Computed values

| Compound | Symmetry | System | expt. | Theory | Result |
|---|---|---|---|---|---|
| Hg1 Mg2 Te3 | Cmc2_1 | - | - | r²SCAN+rVV10 | net moment 0.00 μB/atom |
| gamma-GaSe | R3m | - | band gap 2.0 eV | HSE06 | calculated band gap 1.83 eV |
| Ag7 As16 Be1 Ca1 In23 Se16 | P1 | - | - | HSEsol | energy of formation -0.47 eV/atom |
| Hf2 O5 Sn1 | P2_1/c | - | - | HSE06 | energy of formation -3.02 eV/atom |
| Ag1 Au2 Ta1 Te4 | Pma2 | interstitial hydrogen atom (H_i) | - | the study of a defect (r²SCAN+rVV10, against HSE06's band edges) | defect's formation energy in mid-gap, under the growth that favours it 1.13 eV |
| Cd1 Cu2 Zr1 | Fm-3m | face: (1 0 0) | - | a learned potential, on slabs that it relaxed and DFT didn't | mean surface energy of the equilibrium shape, from slabs that a learned potential relaxed and DFT didn't 2.01 J/m²; share of the equilibrium shape on its main form of face, from slabs that a learned potential relaxed and DFT didn't 38 %; flatness of the equilibrium shape, from slabs that a learned potential relaxed and DFT didn't 1; elongation of the equilibrium shape, from slabs that a learned potential relaxed and DFT didn't 1; sphericity of the equilibrium shape, from slabs that a learned potential relaxed and DFT didn't 0.98; share of the equilibrium shape on {100}, from slabs that a learned potential relaxed and DFT didn't 7 % |
| Co2Ga2GeAs | R3m | - | - | r2SCAN | volume 14.7 Å³/atom |
| Ge2 Ir1 Ni1 (0 1 1) | Pmn2_1 | NSP calculation | - | r2SCAN | surface energy 1.72 J/m2 |